Formula  Symmetry  Theory  Remark  Result  measured
ZnSe  R3m  DFT (r2SCAN)  -  highest phonon frequency 249 cm-1; highest longitudinal phonon frequency at gamma 249 cm-1; mean phonon frequency 154 cm-1; Debye temperature of the mean phonon frequency 295 K; widest phonon gap 0 cm-1; zero point energy 28.6 meV/atom  ZnSe (F-43m): zone-centre LO phonon = 32 meV, or 258 cm⁻¹, Debye temperature = 289 K (calorimetric, low-temperature heat capacity)
HfMg6O8  Fm-3m, No. 225  DFT (r2SCAN)  -  highest phonon frequency 703 cm-1; mean phonon frequency 371 cm-1; Debye temperature of the mean phonon frequency 711 K; widest phonon gap 62 cm-1; zero point energy 68.9 meV/atom; isochoric specific heat at 298 K 0.628 J/(g K)  -
LaO  Fddd  r2SCAN+rVV10  may be too low, without LO-TO splitting  highest phonon frequency 498 cm-1  -
K6CdTe4  P63mc  r2SCAN+rVV10  -  highest phonon frequency 166 cm-1; highest longitudinal phonon frequency at gamma 166 cm-1; mean phonon frequency 93 cm-1; Debye temperature of the mean phonon frequency 178 K; widest phonon gap 0 cm-1; zero point energy 17.2 meV/atom  -
skutterudite Ru4LaP12  -  DFT (r2SCAN)  -  highest phonon frequency 469 cm-1; mean phonon frequency 286 cm-1; Debye temperature of the mean phonon frequency 549 K; widest phonon gap 17 cm-1; zero point energy 53.2 meV/atom; isochoric specific heat at 298 K 0.391 J/(g K)  Debye temperature = 603 K (from the low-temperature heat capacity, on a polycrystal)
Li3SbO4 (lithium orthoantimonate)  P2/c, No. 13  DFT (r2SCAN)  -  highest phonon frequency 764 cm-1; highest longitudinal phonon frequency at gamma 764 cm-1; mean phonon frequency 384 cm-1; Debye temperature of the mean phonon frequency 737 K; widest phonon gap 20 cm-1; zero point energy 71.4 meV/atom  -
IrCs2Br4Cl2  I4/mmm, No. 139  r2SCAN+rVV10  may be too low, without LO-TO splitting  highest phonon frequency 303 cm-1  -
SnMn2MgO6  R3, No. 146  r2SCAN+U  -  highest phonon frequency 642 cm-1; mean phonon frequency 368 cm-1; Debye temperature of the mean phonon frequency 706 K; widest phonon gap 17 cm-1; zero point energy 68.5 meV/atom; isochoric specific heat at 298 K 0.543 J/(g K)  -
ordered Cd0.75Zn0.25S  P-43m, No. 215  DFT (r2SCAN)  -  highest phonon frequency 310 cm-1; highest longitudinal phonon frequency at gamma 307 cm-1; mean phonon frequency 182 cm-1; Debye temperature of the mean phonon frequency 349 K; widest phonon gap 72 cm-1; zero point energy 33.8 meV/atom  -
GaAgLa2Se5  Cmc2_1, No. 36  r2SCAN+rVV10  -  highest phonon frequency 276 cm-1; highest longitudinal phonon frequency at gamma 276 cm-1; mean phonon frequency 124 cm-1; Debye temperature of the mean phonon frequency 239 K; widest phonon gap 15 cm-1; zero point energy 23.1 meV/atom  -
CrVO4-type indium phosphate  -  DFT (r2SCAN)  -  highest phonon frequency 1202 cm-1; highest longitudinal phonon frequency at gamma 1202 cm-1; mean phonon frequency 482 cm-1; Debye temperature of the mean phonon frequency 924 K; widest phonon gap 223 cm-1; zero point energy 89.6 meV/atom  -
Ca3Sb2 (calcium antimonide)  P-3m1, No. 164  r2SCAN+rVV10  -  highest phonon frequency 235 cm-1; highest longitudinal phonon frequency at gamma 224 cm-1; mean phonon frequency 131 cm-1; Debye temperature of the mean phonon frequency 252 K; widest phonon gap 0 cm-1; zero point energy 24.4 meV/atom  -
TiGa2CoO6  R3, No. 146  r2SCAN+U  -  highest phonon frequency 734 cm-1; highest longitudinal phonon frequency at gamma 714 cm-1; mean phonon frequency 372 cm-1; Debye temperature of the mean phonon frequency 714 K; widest phonon gap 8 cm-1; zero point energy 69.2 meV/atom  -
PdMn2O6  C2/m, No. 12  r2SCAN+U+rVV10  -  highest phonon frequency 677 cm-1; highest longitudinal phonon frequency at gamma 670 cm-1; mean phonon frequency 436 cm-1; Debye temperature of the mean phonon frequency 836 K; widest phonon gap 22 cm-1; zero point energy 81.1 meV/atom  -
V2PdO6  C2/c, No. 15  DFT (r2SCAN)  -  highest phonon frequency 990 cm-1; highest longitudinal phonon frequency at gamma 986 cm-1; mean phonon frequency 398 cm-1; Debye temperature of the mean phonon frequency 763 K; widest phonon gap 53 cm-1; zero point energy 74.0 meV/atom  -
NbLaCa2O6  Pc, No. 7  DFT (r2SCAN)  -  highest phonon frequency 738 cm-1; highest longitudinal phonon frequency at gamma 735 cm-1; mean phonon frequency 314 cm-1; Debye temperature of the mean phonon frequency 602 K; widest phonon gap 44 cm-1; zero point energy 58.3 meV/atom  -
PbTeO3  P41  DFT (r2SCAN)  -  highest phonon frequency 761 cm-1; highest longitudinal phonon frequency at gamma 761 cm-1; mean phonon frequency 274 cm-1; Debye temperature of the mean phonon frequency 527 K; widest phonon gap 235 cm-1; zero point energy 51.0 meV/atom  -
ThCr2Si2-type Ir2YSi2  -  DFT (r2SCAN)  -  highest phonon frequency 487 cm-1; mean phonon frequency 228 cm-1; Debye temperature of the mean phonon frequency 438 K; widest phonon gap 146 cm-1; zero point energy 42.4 meV/atom; isochoric specific heat at 298 K 0.209 J/(g K)  -
Pb2(SO4)F2  C2/c  DFT (r2SCAN)  -  highest phonon frequency 1179 cm-1; highest longitudinal phonon frequency at gamma 1179 cm-1; mean phonon frequency 347 cm-1; Debye temperature of the mean phonon frequency 666 K; widest phonon gap 339 cm-1; zero point energy 64.6 meV/atom  -
Fe3F8·2H2O  P-1, No. 2  r2SCAN+U  -  highest phonon frequency 3676 cm-1; highest longitudinal phonon frequency at gamma 3676 cm-1; mean phonon frequency 621 cm-1; Debye temperature of the mean phonon frequency 1192 K; widest phonon gap 1897 cm-1; zero point energy 115.6 meV/atom  -
RhCoAsO6  P-31c, No. 163  r2SCAN+U  may be too low, without LO-TO splitting  highest phonon frequency 692 cm-1  -
BeS (beryllium sulfide)  P4_2/mnm, No. 136  DFT (r2SCAN)  -  highest phonon frequency 716 cm-1; highest longitudinal phonon frequency at gamma 716 cm-1; mean phonon frequency 393 cm-1; Debye temperature of the mean phonon frequency 753 K; widest phonon gap 58 cm-1; zero point energy 73.0 meV/atom  -
LiMgN (lithium magnesium nitride)  Pnma, No. 62  DFT (r2SCAN)  -  highest phonon frequency 686 cm-1; highest longitudinal phonon frequency at gamma 686 cm-1; mean phonon frequency 406 cm-1; Debye temperature of the mean phonon frequency 779 K; widest phonon gap 0 cm-1; zero point energy 75.5 meV/atom  -
Ni2Dy5Sb  I4/mcm, No. 140  DFT (r2SCAN)  -  highest phonon frequency 157 cm-1; mean phonon frequency 97 cm-1; Debye temperature of the mean phonon frequency 186 K; widest phonon gap 0 cm-1; zero point energy 18.1 meV/atom; isochoric specific heat at 298 K 0.186 J/(g K)  -
InBiK2I6  R3, No. 146  r2SCAN+rVV10  -  highest phonon frequency 135 cm-1; highest longitudinal phonon frequency at gamma 135 cm-1; mean phonon frequency 66 cm-1; Debye temperature of the mean phonon frequency 127 K; widest phonon gap 0 cm-1; zero point energy 12.3 meV/atom  -
Ga2SiO4F2  Pnma  DFT (r2SCAN)  -  highest phonon frequency 999 cm-1; highest longitudinal phonon frequency at gamma 999 cm-1; mean phonon frequency 433 cm-1; Debye temperature of the mean phonon frequency 830 K; widest phonon gap 177 cm-1; zero point energy 80.5 meV/atom  -
(VO)2F4·3H2O  C2/c, No. 15  r2SCAN+U+rVV10  -  highest phonon frequency 3552 cm-1; highest longitudinal phonon frequency at gamma 3552 cm-1; mean phonon frequency 831 cm-1; Debye temperature of the mean phonon frequency 1594 K; widest phonon gap 1347 cm-1; zero point energy 154.5 meV/atom  -
BaSiAs2  I-42d, No. 122  r2SCAN+rVV10  -  highest phonon frequency 408 cm-1; highest longitudinal phonon frequency at gamma 408 cm-1; mean phonon frequency 175 cm-1; Debye temperature of the mean phonon frequency 336 K; widest phonon gap 89 cm-1; zero point energy 32.6 meV/atom  -
WCl4  P-1  r2SCAN+U+rVV10  -  highest phonon frequency 391 cm-1; highest longitudinal phonon frequency at gamma 390 cm-1; mean phonon frequency 187 cm-1; Debye temperature of the mean phonon frequency 359 K; widest phonon gap 49 cm-1; zero point energy 34.8 meV/atom  -
ZrAgKSeS2  P2_1/m, No. 11  DFT (r2SCAN)  -  highest phonon frequency 328 cm-1; highest longitudinal phonon frequency at gamma 328 cm-1; mean phonon frequency 158 cm-1; Debye temperature of the mean phonon frequency 304 K; widest phonon gap 0 cm-1; zero point energy 29.5 meV/atom  -
WO2F  C2/c  r2SCAN+U  -  highest phonon frequency 938 cm-1; mean phonon frequency 350 cm-1; Debye temperature of the mean phonon frequency 671 K; widest phonon gap 48 cm-1; zero point energy 65.1 meV/atom; isochoric specific heat at 298 K 0.328 J/(g K)  -
ZnBaF5  Immm, No. 71  DFT (r2SCAN)  has imaginary modes; may be too low, without LO-TO splitting  highest phonon frequency 573 cm-1  -